compound, space group, lab value, theory, remark, result
K2PdCl4, #123, "optical gap 1.83 eV (single crystal, 8 K, optical absorption)", HSE06@PBE, doubtful, theoretical widest gap near the Fermi level 3.117 eV
rock salt NiH, -, -, MACE-MPA-0 (machine-learned potential), -, volume 6.5 Å³/atom